{"formula": "Be2UZrN4", "sg": "I-4", "xc": "DFT-r2SCAN", "maximum local moment m_max [μ_B]": 1.46, "volume magnetization μ_0M [T]": 0.27, "energy by which FM order is favored over the best competing order [meV per magnetic atom]": 6}
{"formula": "KMo3Te3", "sg": "P63/m", "xc": "r²SCAN+rVV10", "E_form [eV per atom]": -0.57}
{"formula": "Na2PtTe", "sg": "Cmcm", "xc": "rev-vdW-DF2", "E_form [eV per atom]": -0.57}
{"formula": "SrThBr6", "sg": "Pmma", "xc": "DFT-HSE06", "computed electronic band gap [eV]": 3.81}
{"formula": "CoGeZr", "sg": "P4/nmm", "case": "NSP calculation", "xc": "DFT-r2SCAN", "compression modulus [GPa]": 163}
{"formula": "CdNa2O2", "sg": "Pnc2", "xc": "DFT-r2SCAN", "density [g/cm³]": 4.43, "atomization energy per atom [eV per atom]": 3.12}
{"formula": "CaHNa2Sb", "sg": "P4/mmm", "xc": "r²SCAN+rVV10", "density [g/cm³]": 3.25, "ΔE vs. competing phases [meV/atom]": 13, "atomization energy per atom [eV per atom]": 2.64}
{"formula": "Sc3Ge", "sg": "Pm-3m", "xc": "DFT-PBE", "maximum local moment m_max [μ_B]": 0.46, "volume magnetization μ_0M [T]": 0.27, "absolute value of the spin polarization at E_F [%]": 26, "energy by which FM order is favored over the best competing order [meV per magnetic atom]": 16}
{"formula": "F4Sn", "sg": "F222", "xc": "DFT-PBE", "mean atomic volume [Å³/atom]": 22.9, "experimental value": "F4Sn (I4/mmm): volume 13.01 Å³/atom (diffraction)"}
{"formula": "Co2FeS4", "sg": "Imma", "xc": "DFT-r2SCAN", "E_form [eV per atom]": -0.48}
{"formula": "CsSe3Ta", "sg": "P6_3mc", "xc": "r²SCAN+rVV10", "magnetization M [μ_B/atom]": 0.00}
{"formula": "LiO2Pr", "sg": "I4/mcm", "xc": "DFT-r2SCAN", "mean atomic volume [Å³/atom]": 11.9}